With DFT (LDA), we obtain for substitutional Sb on the Te site in Sc2Se2Te in Immm (1 in every 9 substituted) (remark: doubtful: the moment doesn't fit the electron count, so bands are partly filled on this k-mesh) a calculated largest energy gap near the Fermi level of 0.374 eV and a calculated occupied-unoccupied gap of 0.000 eV.
With DFT-PBEsol, we obtain for the (0001) surface of Al3Ti4 in P63/m (slab thickness = 11.2 Å) a surface energy γ of 1.9 J/m^2.
Calculations on a neutral Mg vacancy in MgLa2Zn in Fm-3m (32-atom cell, from the pure elements) with PET-OMat-S (machine-learned potential) yield an E_form of 0.6 eV.
Calculations on substitutional C on the N site (3-fold site) in BaHf3N4 in P63/mmc (1 in every 24 substituted) with DFT-PBEsol yield an energy of substitution of 2.6 eV.
With DFT (LDA), we obtain for the (001) surface of CrW2 in Cmcm (slab thickness = 6.5 Å) a vacuum work function of 5.1 eV.
Calculations on the (100) surface of O2Sn in Pnma (slab thickness = 9.2 Å) with HISS yield a calculated direct band gap of 2.979 eV. In experiments on bulk O2Sn (rutile, P42/mnm), the band gap is 3.8 eV (powder, UV-vis-NIR diffuse reflectance).
With DFT-PBEsol, we obtain for Au substituting for Pd (next to 12 Pd) in TiPd7 in C2/m (1 in 28) (remark: doubtful: it relaxed to a cell whose proportions differ from the given one's by over 8%) an energy of substitution of -0.1 eV.
Calculations on the (0001) surface of Mg3YZn3 in P63/m (slab thickness = 4.5 Å) with hybrid DFT (HSE06) (remark: doubtful: it includes the strain energy of another functional's geometry) yield a surface energy γ of 0.9 J/m^2.